DFT results

According to LDA, HIrS2 (Pmn2_1) has a calculated Eg (direct) of 0.538 eV.
At the LDA level, Li3AgLu4Se8 (P-3m1) shows a calculated Eg (direct) of 0.979 eV.
At the PBEsol level, SrMgZnF6 (P312) (+1% biaxial strain in the (0001) plane, other dimensions held) shows a calculated Eg (direct) of 5.295 eV.
At the PBE0@PBE level, beta-BeO (-1% biaxial strain in the (001) plane) shows a calculated Eg (direct) of 9.937 eV. Experiment gives unstrained BeO (wurtzite, P63mc) a band gap of 10.5 eV (approximate value).
At the r2SCAN+D3(BJ) level, Pb2Zn2S3Te (Amm2) shows a calculated Eg (direct) of 1.457 eV.
According to GW (G0W0@r2SCAN), delafossite ScCuO2 (R-3m) has a calculated Eg (direct) of 3.423 eV. Experimentally, it has an optical gap of 3.88 eV (3-layer polytype, powder, UV-vis absorption spectra).
According to r2SCAN0, Rb2CdGeSe4 (I-4) (+3% shear strain between [100] and [001]) has a calculated Eg (direct) of 3.383 eV.
At the PBEsol level, NiAs-type BaO (P6_3/mmc) shows a calculated Eg (direct) of 2.378 eV. Experimentally, BaO (NaCl type, Fm-3m) has a smallest direct gap of 3.98 eV (single crystal, 2 K, direct gap at X point).
At the HSE06 level, Mg2HgZnTe4 (R3m) shows a calculated Eg (direct) of 1.515 eV.
According to HSE06, Li4HF3 (Pm-3m) (+0.75% uniaxial strain along [111]) has a calculated Eg (direct) of 8.590 eV, a strain energy per atom of 0.105 meV atom⁻¹ and a σ (uniaxial, tension positive) of 1.047 GPa.
According to HSE06+D3(BJ), TlOCl (Pmmn) has a calculated Eg (direct) of 2.344 eV.
According to r2SCAN0, double perovskite Ba2YSbO6 has a calculated Eg (direct) of 6.992 eV.